Computed values

## Ga₂PtPdLa₂N₂ in P2₁/m, superlattice period 2 + 2
PBEsol results
heat of formation: -1.0 eV per atom

## Sn₄Ir in Ccce
mBEEF results
volume per atom: 23 Å3/atom
observed: Sn4Ir (I41/acd): volume = 22.66 Å³/atom (diffraction)

## AgInAu₈La₂ in P4̄m2, superlattice period 2 + 2
HSE06 results
volume per atom: 21 Å3/atom

## SiC in Cmmm
GFN1-xTB (tight binding) results
volume per atom: 15 Å3/atom
observed: SiC (R3m): volume = 10.35 Å³/atom (diffraction)

## PdNiCaGeSi in P4/nmm, superlattice period 1 + 1
MACE-MPA-0 (machine-learned potential) results
heat of formation: -0.7 eV per atom

## PtCoRuV in Pmmm
r2SCAN results
density: 13.09 g/cm3
average distance from each atom to its closest neighbor: 2.582 angstrom
unit-cell parameter a: 3.613 angstrom
b lattice parameter: 3.689 angstrom
c: 3.865 angstrom
average distance from Co to its 12 nearest neighbors: 2.633 angstrom

## Pt2Cu3Au3 in P2/m, 1 + 1 superlattice
EAM (force field) results
Hill-averaged shear modulus GH: 45.23 GPa
modulus of elasticity (Hill average): 124.3 GPa
Poisson's ratio (Voigt–Reuss–Hill average): 0.374
longitudinal wave speed cL in a polycrystal: 3.643 km s⁻¹
shear sound speed (polycrystalline): 1.636 km s⁻¹
θD^el: 225.9 K

## LuOBr, ultrathin sheet, double layer, interlayer rotation 180°, Br at the O top site
vdW-DF-C09 results
bilayer binding energy: 0.295 J/m2

## eta-Fe₂C
vdW-DF results
net magnetic moment μ: 1.0 Bohr magnetons per atom
observed: Fe2C (ε): saturation moment per atom = 1.15 μB

## CoCr₃NbTa in P2/m, superlattice period 1 + 1
PBEsol results
heat of formation: -0.1 eV per atom

## ordered Ni₂Al₀.₅Ga₀.₅SiGe₂ in P1, superlattice period 1 + 1
HSE06 results
computed bandgap: 0.0 eV

## SnTeSe in P3̄m1, superlattice period 2 + 2
rev-vdW-DF2 results
N(E) within ~0.4 eV of EF: 0.598 states/eV per atom